Calculated properties

[GGA-PBEsol] ZnS [Cm]: lattice parameter a = 6.564 Å, unit cell dimension b = 3.789 Å, c-axis length = 15.66 Å
[r²SCAN] monoclinic trinickel tetraselenide, Br_Se defect (4-fold site), substituted fraction x = 1/16: lattice parameter a = 12.18 Å, unit cell dimension b = 3.616 Å, c-axis length = 6.164 Å, doped-site bond distance d_avg, averaged over the 4 nearest neighbours = 2.582 Å, per-atom volume change ΔV/V0 = 1.194 %
[r²SCAN] VHf2NbC4 [Pmmm], N substituting for C (next to 4 Hf and 2 V), 12.5% N: lattice parameter a = 3.162 Å, unit cell dimension b = 4.513 Å, c-axis length = 6.315 Å, doped-site bond distance d_avg, averaged over the 6 nearest neighbours = 2.278 Å, per-atom volume change ΔV/V0 = -0.479 %
[GGA-PBE] Al1 Ga2 In1 O6 [R3, rhombohedral], Sn_Ga defect (site 1 of 2), substituted fraction x = 1/8: lattice parameter a = 5.198 Å, c-axis length = 13.76 Å, doped-site bond distance d_avg, averaged over the 6 nearest neighbours = 2.110 Å, per-atom volume change ΔV/V0 = 2.987 %
[r²SCAN] WS3 (tungsten trisulphide) [Pm-3m, cubic], W-site vanadium, substituted fraction x = 1/8: lattice parameter a = 4.648 Å, doped-site bond distance d_avg, averaged over the 6 nearest neighbours = 2.308 Å, per-atom volume change ΔV/V0 = -0.675 %
[GGA-PBEsol] AgAl4 [C2/m]: lattice parameter a = 9.405 Å, unit cell dimension b = 2.855 Å, c-axis length = 6.987 Å, ρ_calc = 4.393 g cm⁻³, average nearest-neighbour interatomic distance = 2.806 Å, conventional unit cell angle β = 119.6 °
[PBE+D3(BJ)] Cl8 Hf1 Zr1 [P1, triclinic], Te_Cl defect (site 4 of 4), substituted fraction x = 1/24: lattice parameter a = 6.250 Å, unit cell dimension b = 6.430 Å, c-axis length = 7.358 Å, doped-site bond distance d_avg, averaged over the 2 nearest neighbours = 2.928 Å, per-atom volume change ΔV/V0 = 1.866 %
[GGA-PBEsol] cubic Laves phase ScNi2, Ti_Sc defect, substituted fraction x = 1/8: lattice parameter a = 6.787 Å, doped-site bond distance d_avg, averaged over the 16 nearest neighbours = 2.818 Å, per-atom volume change ΔV/V0 = -1.052 %
[r²SCAN] La3AgSiS7 [P63]: lattice parameter a = 10.49 Å, c-axis length = 5.816 Å [experiment: a = 10.39 Å (hexagonal)]
[r²SCAN] rock-salt zirconium mononitride, P_N defect, substituted fraction x = 1/16: lattice parameter a = 4.638 Å, doped-site bond distance d_avg, averaged over the 6 nearest neighbours = 2.448 Å, per-atom volume change ΔV/V0 = 3.310 %
[PBE+D3(BJ)] SmSI-type hafnium nitride chloride: lattice parameter a = 3.564 Å, c-axis length = 27.56 Å, ρ_calc = 7.490 g cm⁻³, average nearest-neighbour interatomic distance = 2.315 Å, average layer spacing d_avg = 9.186 Å [experiment: a = 3.577, c = 27.711 Å (single crystal, single-crystal X-ray diffraction)]
[GGA-PBEsol] Al1 As6 Ga5 [P3m1, trigonal], Fe_Ga defect (site 3 of 5), substituted fraction x = 1/15: lattice parameter a = 3.998 Å, c-axis length = 19.84 Å, doped-site bond distance d_avg, averaged over the 4 nearest neighbours = 2.375 Å, per-atom volume change ΔV/V0 = -0.516 %
[GGA-PBEsol] Ga2AlAs3 [P1], Mg substituting for Al (site 1 of 2), 1 in 4: lattice parameter a = 4.039 Å, unit cell dimension b = 6.957 Å, c-axis length = 10.71 Å, doped-site bond distance d_avg, averaged over the 4 nearest neighbours = 2.545 Å, per-atom volume change ΔV/V0 = 1.146 %
[GGA-PBEsol] Al2 C4 Nb3 Ti3 [P-3m1, trigonal], Hf_Ti defect (6-fold site), Hf doping level: 16.7%: lattice parameter a = 3.102 Å, c-axis length = 18.73 Å, doped-site bond distance d_avg, averaged over the 6 nearest neighbours = 2.277 Å, per-atom volume change ΔV/V0 = 1.645 %
[GGA-PBEsol] Ge1 Ni1 Ti1 [Pnma, orthorhombic]: lattice parameter a = 6.174 Å, unit cell dimension b = 3.706 Å, c-axis length = 7.073 Å, ρ_calc = 7.353 g cm⁻³, average nearest-neighbour interatomic distance = 2.423 Å, smallest interatomic separation = 2.342 Å [experiment: a = 6.244, b = 3.747, c = 7.147 Å (powder, experimental cell quoted from ICSD 53862, on the paper's own axes), density 7.11 g/cm³ (NiTiSi type, 293 K, X-ray density, X-ray diffraction)]
[GGA-PBE] Al3 As5 In3 Sb1 [Cm, monoclinic], Zn_Al defect (site 3 of 3), Zn doping level: 11.1%: lattice parameter a = 14.08 Å, unit cell dimension b = 4.273 Å, c-axis length = 12.07 Å, doped-site bond distance d_avg, averaged over the 4 nearest neighbours = 2.517 Å, per-atom volume change ΔV/V0 = -0.176 %